Calculated properties

r2SCAN+U predicts that CoMnFeRuO6 (space group R3) has a magnetic moment of 0.00 μB/atom.
r2SCAN+rVV10 gives Rb2SnCl6 (space group Fm-3m) a magnetic moment of 0.00 μB/atom.
r2SCAN gives Pd2AgCd (space group Fm-3m, cubic) a density of 10.91 g/cm³, a cohesive energy of 3.33 eV/atom and a states at Fermi level of 0.244 per eV per atom.
r2SCAN gives Cs2Ag2ZrTe4 (space group P42/mcm, tetragonal) a volume of 37.6 Å³/atom. Measurements on Cs2Ag2ZrTe4 (C222) find a volume of 35.74 Å³/atom (diffraction).
r2SCAN gives Ba3Mn2O8 (space group R-3m) a density of 5.34 g/cm³, an energy above competing phases of -63 meV/atom and a cohesive energy of 5.28 eV/atom. In experiments on it, the density is 5.25 g/cm³.
HSE06 predicts that GaAl3Te6 (space group P1, triclinic) has a theoretical least direct gap of 2.01 eV.
r2SCAN gives CaPtIn (space group Pnma) a volume of 22.4 Å³/atom. Experimentally, it has a volume of 22.16 Å³/atom (diffraction).
DD-RSH-CAM with spin-orbit coupling gives K2TlCl3 (space group Cmmm, orthorhombic) a theoretical band gap of 5.78 eV.
r2SCAN gives η-carbide W3Fe3C a density of 13.92 g/cm³, an energy above competing phases of 91 meV/atom, a cohesive energy of 6.46 eV/atom and a states at Fermi level of 0.70 per eV per atom.
HSE06 gives TlLuZrS6 (space group Pmmm, orthorhombic) a theoretical band gap of 0.90 eV.
optB88-vdW predicts that TlAcTe2 (space group Fm-3m) has a formation energy of -1.11 eV/atom.
r2SCAN gives Na2MnVO4 (space group Pc, monoclinic) a largest atomic moment of 3.86 μB, a magnetisation of 0.42 T and a lead of parallel spins over the best other order of -27 meV per magnetic atom.